Calculated properties

## siderite (FeCO$_{3}$) in R-3c, no. 167
PBE results
V/N: 9.9 A^3/atom
observed: volume 9.75 Å³/atom (diffraction)

## zinc-blende CdSe
AM05 results
K$_{0}$: 49 GPa
observed: CdSe (wurtzite, P63mc): bulk modulus 53 GPa

## matlockite-type SrClF
r2SCAN results
orientation-averaged shear modulus G: 27.5 GPa
effective isotropic Young modulus Y: 70.7 GPa
polycrystalline Poisson's ratio ν: 0.284
elastic stiffness c11: 94.9 GPa
elastic stiffness c12: 28.5 GPa
elastic stiffness c13: 42.1 GPa
observed: C11 93.8 GPa (ultrasonic and Brillouin scattering), C12 29.6 GPa (ultrasonic and Brillouin scattering)

## C11b CuHf$_{2}$
LAK results
V/N: 19.4 A^3/atom
observed: volume 18.64 Å³/atom (diffraction)

## alpha-ZrSi
revTPSS results
lattice parameter a: 6.964 angstrom
lattice parameter b: 3.775 angstrom
lattice parameter c: 5.292 angstrom
observed: a = 6.993, b = 3.784, c = 5.3 Å (powder, Debye-Scherrer XRD, on the paper's own axes)

## CoP in Pnma
r2SCANh results
orientation-averaged shear modulus G: 127 GPa
effective isotropic Young modulus Y: 316 GPa
polycrystalline Poisson's ratio ν: 0.246
elastic stiffness c11: 403 GPa
elastic stiffness c12: 112 GPa
elastic stiffness c13: 97.2 GPa

## In$_{3}$Ru in P4$_{2}$/mnm, no. 136
HSEsol results
lattice parameter a: 6.943 angstrom
lattice parameter c: 7.191 angstrom
observed: a = 7.003, c = 7.247 Å (diffraction)

## wurtzite BeO in P6$_{3}$mc, no. 186
PBE results
remark: the highest polar mode's
zone-center transverse-optic mode frequency ω$_{TO}$: 705 cm^-1
observed: zone-centre TO phonon 725 cm⁻¹ (wurtzite, single crystal, E1)

## BaV$_{2}$O$_{6}$·H$_{2}$O in P2$_{1}$2$_{1}$2$_{1}$, no. 19, geometry optimized with r2SCAN
r2SCANh results
calculated band-gap energy: 4.41 eV

## YbAs in Fm-3m, no. 225
optB88-vdW results
magnetic moment: 0.00 μ_B/atom

## zinc-blende ZnSe in F-43m
B3LYP results
E$_{form}$: -0.92 eV atom⁻¹
observed: formation enthalpy -163 kJ/mol

## 1T-CrTe$_{2}$
r2SCAN+D4 results
lattice parameter a: 3.840 angstrom
lattice parameter c: 6.127 angstrom
observed: a = 3.796, c = 6.026 Å (1.6 K, neutron powder diffraction)

## ZrPd in Cmcm
PBEsol results
E$_{form}$: -0.67 eV atom⁻¹
observed: ZrPd (Cm): formation enthalpy -122.6 kJ/mol (high-temperature mixing calorimetry at 1400 K)

## sylvite (KCl)
HSE06+D3 results
remark: of the electrons alone, at long wavelengths
refraction index: 1.50
Δn: 0.000
observed: refractive index 1.5 (at 2500 nm)

## EuMnO3 in Pnma
r2SCAN+U results
orientation-averaged shear modulus G: 77.8 GPa
effective isotropic Young modulus Y: 204 GPa
polycrystalline Poisson's ratio ν: 0.308
elastic stiffness c11: 238 GPa
elastic stiffness c12: 131 GPa
elastic stiffness c13: 119 GPa

## columbite-type Nb$_{2}$NiO$_{6}$
rev-vdW-DF2 results
lattice parameter a: 14.006 angstrom
lattice parameter b: 5.693 angstrom
lattice parameter c: 5.031 angstrom
observed: a = 14.022, b = 5.675, c = 5.015 Å (diffraction, on the paper's own axes)

## Tl$_{2}$TeI$_{6}$ in P2$_{1}$/c, no. 14
r2SCAN results
cohesion energy: 1.99 eV atom⁻¹

## pyrite-type MnSe2 in Pa-3
B3LYP results
lattice parameter a: 6.565 angstrom
observed: a = 6.43 Å (cubic)

## pyrite-type PtSb$_{2}$
rVV10 results
K$_{0}$: 95 GPa

## AlSmO$_{3}$ perovskite
B3LYP results
lattice parameter a: 5.358 angstrom
lattice parameter b: 7.529 angstrom
lattice parameter c: 5.311 angstrom
observed: a = 5.29, b = 7.474, c = 5.291 Å (diffraction, on the paper's own axes)

## HfCs$_{2}$F$_{6}$ in P-3m1, no. 164
HSE06, corrected for spin-orbit coupling results
calculated band-gap energy: 9.35 eV

## hexagonal Ti$_{5}$Si$_{3}$
OFR2 results
V/N: 15.1 A^3/atom
observed: volume 15.57 Å³/atom (diffraction)

## Ta$_{2}$K$_{3}$AsSe$_{11}$ in Cc, no. 9
r2SCAN+rVV10 results
E$_{form}$: -0.84 eV atom⁻¹

## Zn2In2S5 in R3m
LDA results
E$_{form}$: -0.64 eV atom⁻¹